- Zr2HfS6 (No. 12), isolated sheet, 1 layer: rev-vdW-DF2 electron affinity 5.56 eV
- Pd (Fm-3m): r2SCAN atomic volume 15.0 Å3/atom [expt.: volume 14.75 Å³/atom (diffraction)]
- α-tin (No. 227), (1 1 0)-oriented surface, 18.8 Å film, hydrogen-capped: PBE excess energy per unit surface area vs. the bulk and free H2 molecules 0.477 J/m^2
- HgCd5Se3Te3 (No. 8): PET-OMat-S+D3(BJ) (machine-learned potential) E_form -0.37 eV atom⁻¹
- Sc6Ga2BAl3N12 (No. 157): PBEsol conduction-band effective mass 0.34 m_0
- TiGeO4 (No. 113), neutral O self-interstitial (O_i), 24-atom cell: HSE06 calculated widest gap in the density of states around EF 3.749 eV, calculated electronic gap between occupied and empty levels 3.749 eV
- CrVO3 (R3c), neutral Cr vacancy, 40-atom cell, from the pure elements: PBEsol E_form 1.37 eV
- PtTiS4 (No. 164): LDA average DOS within approximately ±0.4 eV of the Fermi level 0.233 states/eV per atom
- bismuth phosphate (No. 63), (0 0 1)-oriented surface, 10.8 Å film: r2SCAN IP 7.53 eV
- AlGa2Sb3 (No. 156), neutral Al vacancy defect (Vac_Al), 24-atom cell: PBE calculated electronic gap between occupied and empty levels 0.000 eV
- Fe3Re (No. 194), Re-site Ti (Ti_Re), 16.7% Ti: PBE average DOS within approximately ±0.4 eV of the Fermi level 1.171 states/eV per atom, electron spin polarization in an energy window around EF -14.49 %, total spin magnetic moment of the cell 4.642 Bohr magnetons, maximum local spin moment 0.338 Bohr magnetons
- Hf3WAl2C2 (P3m1), neutral Hf vacancy (site 2 of 3), 32-atom cell: LDA average DOS within approximately ±0.4 eV of the Fermi level 0.467 states/eV per atom
- Ni2Pt3Co3 (No. 160): PET-OMat-S (machine-learned potential) E_form 0.02 eV atom⁻¹
- AlBN2 (No. 160): PET-OMAD-S (machine-learned potential) atomic volume 8.2 Å3/atom
- HgP4 (No. 14), (0 1 0)-oriented surface, 13.0 Å film: r2SCAN IP 5.07 eV
- BiSbSTe2 (R3m): PBE+D3(BJ) E_form -0.24 eV atom⁻¹
- B1 lead telluride: PBEsol a-axis length 6.429 Å, ρ_calc 8.367 g/cm^3, nearest-neighbor distance averaged over all atoms 3.215 Å, closest atom–atom distance 3.215 Å [expt.: a = 6.454 Å (300 K), density 8.24 g/cm³ (rock-salt)]
- aluminum tantalate (No. 15), (0 1 0)-oriented surface, 5.0 Å film: RPBE (remark: doubtful: it includes the strain energy of another functional's geometry) specific surface energy 1.06 J/m^2
- Ta2VC3 (C2/c), (010) surface, 4.6 Å film: PBEsol nearest-neighbor distance averaged over all atoms 2.082 Å, separation of the film's two opposite outermost atomic planes 3.140 Å, closest atom–atom distance 1.991 Å
- orthorhombic tridymite (silica) (No. 20), (1 1 0)-oriented surface, 4.4 Å film: PBE electron affinity 2.59 eV [expt.: SiO2 (amorphous): electron affinity 0.9 eV (300 K, approximate)]
- Ge3C (No. 187), (11-20)-oriented surface, 5.5 Å film: r2SCAN (remark: doubtful: it includes the strain energy of another functional's geometry) specific surface energy 0.36 J/m^2
- ordered Ge0.0625Si0.9375 (No. 8), neutral Si vacancy defect (Vac_Si) (site 7 of 15), 48-atom cell, Si-rich: r2SCAN (remark: doubtful) E_form 3.05 eV
- AlGaNP (No. 156): HSE06 (remark: doubtful: the step to a band edge, which was taken from another method's bands, may not hold here) calculated electronic gap between occupied and empty levels 0.000 eV
- WGeSi (No. 107), (1 1 0)-oriented surface, 6.9 Å film: vdW-DF (remark: doubtful) average DOS within approximately ±0.2 eV of the Fermi level 0.599 states/eV per atom